Computed values

## Cu3 Er1 Fe1 O12 Ti3 (R3̄, No. 148), element: Er
harmonic phonons (r2SCAN+U, with PBEsol+U's Born charges) results
square root of the one-axis MSD of erbium atoms at 0 K calculated with r²SCAN+U: 0.0418 Å
square root of the one-axis MSD of erbium atoms at 298 K calculated with r²SCAN+U: 0.120 Å

## ordered Ta₀.₅Nb₀.₅Re (2 1 1) (Fm3̄m, No. 225)
r²SCAN results
surface energy γ: 3.5 J m-2

## Be4 Ni5 Si2 (0001) (P3̄m1, No. 164), without spin polarization
r²SCAN results
surface energy γ: 1.8 J m-2

## ordered W₀.₅Mo₀.₅S₂ (P6̄, No. 174)
HSE06 results
calculated band gap: 1.5 eV
experimental value: W0.5Mo0.5S2 (alloy, P63/mmc): band gap = 1.4 eV (photoluminescence at ambient conditions)

## LiTlMg6O8 (Fm-3m)
r²SCAN results
net spin moment: 0.0 Bohr magnetons per atom

## C1 F7 N1 (P2₁/m, No. 11)
the Bethe-Salpeter equation for an X-ray absorption spectrum (on r2SCAN's bands) results
X-ray absorption cross section at the first maximum of the nitrogen K edge from the Bethe–Salpeter equation: 25.17 Mb

## Pd2 Pt1 Ta1 (I4/mmm, No. 139)
r²SCAN results
net spin moment: 0.0 Bohr magnetons per atom

## Cu1 F2 O2 Rb3 (Cmcm, No. 63)
r2SCAN+rVV10 results
cell volume per atom: 20 Å3/atom